{"compound": "AuGaBi2", "space_group": "P4/mmm, #123", "method": "PBEsol", "lowest zone-center optical phonon frequency (negative if imaginary) [cm-1]": 13.17}
{"compound": "Tl3AsS3", "space_group": "R3m, #160", "method": "PBE", "volume [Å3/atom]": 29.1, "observed": "volume 26.41 Å³/atom (diffraction)"}
{"compound": "La2Ti2O7", "space_group": "Cmc21", "system": "+3% biaxial strain in the (001) plane, other dimensions held", "method": "r2SCAN", "average distance from each atom to its closest neighbor [angstrom]": 2.000, "smallest first-neighbour distance of titanium [angstrom]": 1.782, "distance from titanium to the furthest atom in its first coordination sphere [angstrom]": 2.270}
{"compound": "Ga3TeS2", "system": "2D slab, +3% uniaxial strain in its plane, at right angles to a shortest lattice vector, other dimensions held", "method": "HSE06@PBE", "IP [eV]": 6.07}
{"compound": "Al4NAs2Sb", "space_group": "Pmm2, #25", "method": "PBEsol", "volume [Å3/atom]": 20.1}
{"compound": "HfTiNb2N4", "space_group": "P2/m, #10", "method": "PET-OMat-S (machine-learned potential)", "modulus of rigidity (Hill average) [GPa]": 116.2, "Young's modulus (Voigt–Reuss–Hill average) [GPa]": 306.0, "isotropic Poisson ratio (VRH)": 0.317, "longitudinal sound velocity vl (polycrystalline) [km s⁻¹]": 6.958, "polycrystalline transverse sound velocity [km s⁻¹]": 3.605, "Debye temperature (elastic) [K]": 542.4}
{"compound": "ordered Ge1.5Si1.5N4", "space_group": "Pm, #6", "method": "PBEsol", "volume [Å3/atom]": 11.4}
{"compound": "ordered Zr0.25Hf0.75Si", "space_group": "Pmm2, #25", "system": "at 3 GPa", "method": "PBE", "volume [Å3/atom]": 17.3}
{"compound": "CaMn2P2", "space_group": "P-3m1, #164", "system": "no spin", "method": "PBE", "remark": "doubtful: it includes the strain energy of another functional's geometry", "energy referenced to the solution from a ferromagnetic initial guess [meV per Mn atom]": 140.7}
{"compound": "tetragonal BaTiO3", "space_group": "P4mm", "method": "PBEsol", "lowest zone-center optical phonon frequency (negative if imaginary) [cm-1]": -107.8, "average ε∞": 6.284, "n_avg (long-wavelength limit, mean over directions)": 2.507, "optical birefringence (extraordinary minus ordinary)": -0.133, "observed": "electronic permittivity 5.76 (square of refractive index), refractive index 2.365 (at 546 nm), size of the birefringence 0.055 (tetragonal, single crystal, at 589 nm, 298 K)"}
{"compound": "neodymium antimonide", "space_group": "I4/mmm, #139", "system": "+1.5% shear strain between [100] and [001]", "method": "PBEsol", "average distance from each atom to its closest neighbor [angstrom]": 3.152, "smallest first-neighbour distance of antimony [angstrom]": 3.152, "distance from antimony to the furthest atom in its first coordination sphere [angstrom]": 3.158}
{"compound": "Sc3GaAl2N6", "space_group": "Cm, #8", "system": "+3.38% shear strain between [100] and [001]", "method": "PBEsol", "effective mass of electrons [m_e]": 1.05}
{"compound": "MgScPtSi", "space_group": "P63mc", "system": "-4.5% uniaxial strain along [1-100], other dimensions held", "method": "PBEsol", "average distance from each atom to its closest neighbor [angstrom]": 2.559, "smallest first-neighbour distance of platinum [angstrom]": 2.411, "distance from platinum to the furthest atom in its first coordination sphere [angstrom]": 2.465}
{"compound": "ordered AlP0.5As0.5", "space_group": "P3m1, #156", "method": "LDA", "lowest zone-center optical phonon frequency (negative if imaginary) [cm-1]": 50.55, "average ε∞": 8.865}
{"compound": "Li2SrNb2O7", "space_group": "I4/mmm, #139", "system": "-1.5% biaxial strain in the (001) plane", "method": "PBEsol", "remark": "doubtful: the differences between the cells may be largely numerical noise or rounding", "effective mass of electrons [m_e]": 0.40}
{"compound": "K2LiOs2O6", "space_group": "R-3, #148", "system": "-2.4% uniaxial strain along [0001]", "method": "SevenNet-l3i5 (machine-learned potential)", "volume [Å3/atom]": 13.9}